First-principles data

r2SCAN+rVV10 predicts that the (11-1) surface of Cd2Ge2SbAs3 [C2] has a surface formation energy of 0.65 J m-2. r2SCAN+rVV10 gives the (0 0 1) CO surface [Pnma] a surface formation energy of 0.06 J m-2. DFT-r2SCAN gives the (0 1 0) Hf3ScSi4 surface [Pm] a surface formation energy of 1.76 J m-2. RPBE gives the (0 1 0) Ca7Ge3O2 surface [Cmmm] (remark: on (010), N next to Ca, H to Ca and Ge) an E_a(NH3(g) dissociative adsorption, RPBE) of 0.46 eV, a dissociation barrier of adsorbed NH3 (RPBE) of 1.05 eV and a RPBE energy of the NH3 dissociation transition state relative to the gas-phase molecule and clean surface of 0.455 eV. DFT-r2SCAN gives Ga2MgSiAs4 [I-42m] an average volume per atom of 23.1 Å3/atom. DFT-PBEsol predicts that rock-salt LaTe has an average volume per atom of 32.6 Å3/atom. Measurements on it find a volume of 33.32 Å³/atom (diffraction). r2SCAN+rVV10 predicts that Gd2Sb [I4/mmm] has an average volume per atom of 28.8 Å3/atom. DFT-r2SCAN predicts that Rh2Ba9Na3 [P-3m1] has a calculated electronic band gap of 0.00 eV. HISS gives InMg2CuS4 [I-42m] a band gap calculated with HISS of 2.95 eV and a calculated HISS minimum direct gap minus fundamental gap of 0.00 eV. HSE06+D3 predicts that Ge2Sb2Te4S [P-3m1] has a calculated minimum direct energy gap of 0.23 eV, a calculated E_g^SOC of 0.08 eV, a theoretical density of 6.46 g/cm³ and a formation energy ΔE_cp relative to the most competing phases of 50 meV/atom. DFT-r2SCAN gives Cr3Si [Pm-3n] a lowest energy change on exchanging the positions of two dissimilar atoms of 2.66 eV. the study of adsorption in HSE06+D4 (starting from r2SCAN+rVV10's structures) gives the (001) surface of Sm10Te19 [P42/n] an oxygen adsorption energy E_ads at the HSE06-D4 level of 0.49 eV, a sulfur adsorption energy E_ads at the HSE06-D4 level of -0.52 eV and an E_ads(O) − E_ads(S) (HSE06+D4) of 1.014 eV. DFT-r2SCAN gives GeIrTe [Pbca] a calculated electronic band gap of 0.29 eV. DFT-r2SCAN gives BiErO3 [Ibca] (no spin) an average volume per atom of 15.7 Å3/atom. DFT-r2SCAN gives Y2CoGa8 [P4/mmm] a compression modulus of 86 GPa. DFT-r2SCAN predicts that the (1 1 4) Sn4Pd8DyLi3 surface [P4/mmm] has a surface formation energy of 0.93 J m-2.